First-principles data

Q: What does DFT (PBE) give for monoclinic NiB3C [P21/c, no. 14]?
A: The largest spin moment on one atom is 0.000 μB.

Task: estimate the r2SCAN meta-GGA result for TaMo2C3 [P-6m2] (+1.6% uniaxial strain along [0001]).
Answer: density of states within about 0.4 eV of the Fermi level 0.383 states/eV per atom

Q: What does DFT-LDA give for a two-dimensional (2D) nanosheet of Zn2In2S5 (biaxial in-plane strain ε = +1%) (remark: doubtful)?
A: The work function is 4.1 eV.

Task: estimate the DFT (PBE) result for monoclinic Ta2NbCN2 [Pm, no. 6] (+3% biaxial strain parallel to (100)).
Answer: density of states within about 0.2 eV of the Fermi level 0.254 states/eV per atom, energy relative to the unstrained cell 35.65 meV/atom and mean in-plane stress, positive in tension 15.39 GPa

Experimentally, unstrained MgSiN2 (wurtzite-derived orthorhombic, Pna21) has a highest zone-centre phonon of 1026 cm⁻¹ (powder, Raman).
Q: What does PET-OMat-S+D3(BJ) (machine-learned potential) give for rhombohedral MgSiN2 [R3m, no. 160] (+1.5% biaxial strain parallel to (0001)) (remark: without LO-TO splitting)?
A: The highest zone-center phonon frequency is 1025 cm⁻¹.

Task: estimate the DFT (PBEsol) result for δ-TiH2 [Fm-3m, no. 225].
Answer: density of states within about 0.2 eV of the Fermi level 0.563 states/eV per atom and mean Fermi velocity 1.947 10⁵ m/s

Q: What does r2SCAN+rVV10 give for tetragonal Pb2ZnF6 [I4/mmm, no. 139] (external pressure of 7.5 GPa)?
A: The volume is 12 Å³ per atom.

Q: What does DFT-LDA give for tetragonal RbKMnF4 [I4mm, no. 107]?
A: The mean electron effective mass is 0.48 electron masses.

Q: What does DFT-LDA give for anatase TiO2 (uniaxially strained by +1% along [001])?
A: The lowest optical phonon at the zone centre (negative if imaginary) is 160.2 cm⁻¹.

Task: estimate the SevenNet-0 (machine-learned potential) result for rhombohedral Ni4GeSi3 [R3, no. 146].
Answer: elastic constant C44 18.50 GPa

Q: What does r2SCAN meta-GGA give for monoclinic VNbO4 [P21, no. 4] (moments aligned ferromagnetically)?
A: The net magnetic moment is 0.3 μB per atom.

Q: What does DFT (PBE) give for tetragonal InLiO [P4/mmm, no. 123] (+1.5% (001) biaxial strain, out-of-plane dimension fixed)?
A: The density of states within about 0.2 eV of the Fermi level is 0.165 states/eV per atom, the energy relative to the unstrained cell is 2.653 meV/atom and the mean in-plane stress, positive in tension is 1.942 GPa.